At the LDA level, ScPd [Cmcm] (remark: doubtful: it includes the strain energy of another functional's geometry) shows a formation energy per atom of -0.85 eV per atom. When ScPd (Pm-3m) is measured, the formation enthalpy is -0.926 eV/atom.
According to HSE06, La₂Zn₆Ge₃ (lanthanum zinc germanide) [P-62m, hexagonal] (remark: doubtful: it includes the strain energy of another functional's geometry) has a formation energy per atom of -0.52 eV per atom.
At the PET-OMat-S (machine-learned potential) level, Ta₄TiC₅ (tantalum titanium carbide) [Immm, orthorhombic] shows a formation energy per atom of -0.72 eV per atom.
According to PBEsol, Ti₃V₂C₅ (titanium vanadium carbide) [C2/m, monoclinic] has a formation energy per atom of -0.77 eV per atom.
According to mBEEF, BeZnTe₂ (beryllium zinc telluride) [Pmc2₁, orthorhombic] has a formation energy per atom of -0.48 eV per atom.
At the r²SCAN level, TiCrAlC (titanium chromium aluminum carbide) [P-6m2, hexagonal] shows a formation energy per atom of -0.43 eV per atom.
At the PBEsol level, Ni6TiSiGe3 [P-6m2] shows a formation energy per atom of -0.50 eV per atom.
At the HSE06 level, Pt₂NiGe₄ (platinum nickel germanide) [R-3m, rhombohedral] (remark: doubtful: it includes the strain energy of another functional's geometry) shows a formation energy per atom of -0.37 eV per atom.
According to HSE06, CaRhP (calcium rhodium phosphide) [P2₁3, cubic] (remark: doubtful: it includes the strain energy of another functional's geometry) has a formation energy per atom of -1.18 eV per atom.
According to AM05, Pd₂AsSe [P2₁/c, monoclinic] (remark: doubtful: it includes the strain energy of another functional's geometry) has a formation energy per atom of -0.29 eV per atom.
At the MACE-MPA-0 (machine-learned potential) level, Pb₃S₂Br₂ [C2/m, monoclinic] shows a formation energy per atom of -0.78 eV per atom.
At the r²SCAN level, AgCdHgAlTe₄ [I-4, tetragonal] shows a formation energy per atom of -0.41 eV per atom.
According to rev-vdW-DF2, a 2D slab of BiSbTe₃ [R3m, rhombohedral] (1 layer thick) has a formation energy per atom of -0.10 eV per atom.
At the HSE06 level, TlSe-type KInS₂ [I4/mcm, tetragonal] shows a formation energy per atom of -1.04 eV per atom.
At the TM level, the Mg-Hf-Ti-Ni compound MgHf₃Ti₂Ni₆ [Immm, orthorhombic] (remark: doubtful: it includes the strain energy of another functional's geometry) shows a formation energy per atom of -0.35 eV per atom.
According to vdW-DF3-opt2, Cs₂SnHg₂Te₄ (cesium tin mercury telluride) [C2/m, monoclinic] (remark: doubtful: it includes the strain energy of another functional's geometry) has a formation energy per atom of -0.55 eV per atom.
At the r²SCAN level, Rh4Ni [R-3m] shows a formation energy per atom of 0.03 eV per atom.
According to LDA, the Co-Ni-Cu compound Co₃Ni₃Cu [P6₃/m, hexagonal] (remark: doubtful: it includes the strain energy of another functional's geometry) has a formation energy per atom of 0.09 eV per atom.
According to r²SCAN+SOC, BaSrCdPBi [Cmc2₁, orthorhombic] (remark: doubtful: it includes the strain energy of another functional's geometry) has a formation energy per atom of -1.01 eV per atom.
According to MACE-MPA-0 (machine-learned potential), Ba₃Ru₂O₇ (barium ruthenium oxide) [I4/mmm, tetragonal] has a formation energy per atom of -2.03 eV per atom.
At the r²SCAN level, Ru₂Ni₃Al₂Si₃ (ruthenium nickel aluminum silicide) [Amm2, orthorhombic] shows a formation energy per atom of -0.58 eV per atom.
At the PET-MAD-S 1.6 (machine-learned potential) level, Sr₄Ir₃PtSi₄ (strontium iridium platinum silicide) [I-42m, tetragonal] shows a formation energy per atom of -0.80 eV per atom.
According to HSE06, CaY₂Au₂CuIn₃ [Amm2, orthorhombic] (remark: doubtful: it includes the strain energy of another functional's geometry) has a formation energy per atom of -0.71 eV per atom.
At the MACE-MPA-0+D3(BJ) (machine-learned potential) level, Sr₄MgZnSb₄ (strontium magnesium zinc antimonide) [Cm, monoclinic] (remark: doubtful: it relaxed to a cell whose proportions differ from the given one's by over 8%) shows a formation energy per atom of -0.86 eV per atom.